DFT results

DFT (PBEsol) predicts that trigonal SrPb2Te3 [P-3m1] has a Debye temperature from elastic constants of 185.0 K. HSE06 hybrid DFT predicts that monoclinic Hf3MoSi2 [P2/m] has a computed bandgap of 0.0 eV. r2SCAN meta-GGA gives Zr4N3 [Cmmm] a volume per atom of 14 Å3/atom. optB88-vdW gives monoclinic ScYSe3 [P21/m] a computed bandgap of 1.1 eV. HSE06 hybrid DFT gives tetragonal AcAgOS [P4/nmm] a formation energy of -2.1 eV per atom. DFT (PBEsol) gives orthorhombic Al3NPAs [Imm2] a volume per atom of 17 Å3/atom. DFT-LDA predicts that pyrite-type magnesium ditelluride has a volume per atom of 28 Å3/atom. As measured, it has a volume of 28.89 Å³/atom (diffraction). SCAN gives cubic Ti6ZnSn [Pm-3] a volume per atom of 17 Å3/atom. r2SCAN meta-GGA predicts that MgTi2O4 [Fd-3m] (+2% uniaxial strain along [001]) has a density of states within about 0.4 eV of the Fermi energy of 0.596 states/eV per atom, a strain energy Es of 1.927 meV atom⁻¹ and a uniaxial stress (+ tensile, − compressive) of 2.931 GPa. HISS predicts that RaCaSe2 [R-3m] (on the lattice of RaPbSe2) has a computed bandgap of 3.2 eV. WC+SOC predicts that cubic Ti2NbPt [Fm-3m] has a density of states within about 0.2 eV of the Fermi energy of 0.993 states/eV per atom and a mean Fermi speed of 2.725 10⁵ m/s. r2SCAN meta-GGA predicts that ZrPd3 [I4/mmm] has a density of states within about 0.2 eV of the Fermi energy of 0.341 states/eV per atom, a mean Fermi speed of 5.431 10⁵ m/s, a Drude plasma energy ħω_p averaged over directions of 4.440 eV, an intraband plasma frequency ωp (E ∥ ab) of 4.380 eV, a Drude plasma frequency for light polarized along c of 4.556 eV and a mean ρ0 × λ over crystal directions of 16.17 10⁻¹⁶ Ω m². DFT (PBEsol) gives Sr2N2F [C2/c] a density of states within about 0.2 eV of the Fermi energy of 0.323 states/eV per atom, a Voigt–Reuss–Hill shear modulus of 27.78 GPa, an aggregate Young's modulus Y (VRH) of 71.56 GPa, a Poisson's ratio (Hill) of 0.288, a longitudinal wave velocity of the polycrystalline aggregate of 4.692 km/s and a polycrystalline transverse sound velocity of 2.561 km/s. r2SCAN meta-GGA gives monoclinic Li2AcAlTe2SeS [Cm] a mean high-frequency relative permittivity of 6.298 and a n_avg (long-wavelength limit, mean over directions) of 2.510. HSE06 hybrid DFT gives orthorhombic CuPSe [Pnma] (at the lattice parameters of CuPS) a computed bandgap of 0.0 eV. DFT-LDA predicts that rhombohedral GeSc2Se4 [R3m] has a lowest zone-centre optic mode frequency (negative when imaginary) of 37.62 1/cm.